Computed values

crystal & space group & case & experiment & theory & remark & result \\
\hline
Na$_3$H$_2$At & I4/mmm & ε$_{biax}$ = -2% in the (001) plane & - & hybrid DFT (HSE06) & - & theoretical direct band gap 4.654 eV \\
Ga$_5$P$_4$Sb & Cm & - & - & GFN1-xTB (tight binding) & - & G$_H$ 35.03 GPa; isotropic Young's modulus in the Voigt–Reuss–Hill (VRH) scheme 89.34 GPa; Poisson's ratio (Hill) 0.275; empirically predicted hardness H$_V$ 5.289 GPa; longitudinal acoustic velocity (polycrystalline average) 5.196 km s⁻¹; transverse wave speed c$_T$ in a polycrystalline solid 2.893 km s⁻¹ \\
Na$_2$HgO$_2$ & I4/mmm & - & - & DFT-PBEsol & - & lowest optical phonon frequency at Γ (imaginary shown as negative) 103.9 1/cm; κ$_l$,avg (300 K) 5.175 W m⁻¹ K⁻¹; κ$_{ph}$(300 K) perpendicular to the c axis 4.452 W m⁻¹ K⁻¹; lattice thermal conductivity in the c direction at 300 K 6.620 W m⁻¹ K⁻¹; κ$_l$,avg (300 K, no isotope scattering) 5.207 W m⁻¹ K⁻¹ \\
TiMg & P4/nmm & - & - & PET-MAD-S 1.6 (machine-learned potential) & - & lowest optical phonon frequency at Γ (imaginary shown as negative) 131.9 1/cm \\
2H-WS$_2$ & P6$_3$/mmc & under 4.5 GPa pressure & WS2 (P63/mmc) at ambient pressure: volume = 17.68 Å³/atom (diffraction) & r2SCAN+D3(BJ) & - & atomic volume 16.8 Å³/atom \\
SrAuCuGe2 & I-4m2 & +1.5% biaxial strain in the (001) plane & - & hybrid DFT (HSE06) & - & density of states within about 0.2 eV of the Fermi energy 0.278 states/eV per atom; strain energy E$_s$ 3.356 meV/atom; mean in-plane stress (negative in compression) 1.756 GPa \\
Hf$_2$AlC & R-3m & - & - & DFT (r2SCAN) & doubtful & ħω_p,c 2.250 eV \\
Sr$_2$PdCu & R3m & - & - & MACE-MPA-0 (machine-learned potential) & - & second-order elastic constant C$_{44}$ 6.68 GPa; Poisson's ratio (Hill) 0.289; longitudinal acoustic velocity (polycrystalline average) 2.782 km s⁻¹; transverse wave speed c$_T$ in a polycrystalline solid 1.517 km s⁻¹; Debye characteristic temperature from elastic data 157.1 K \\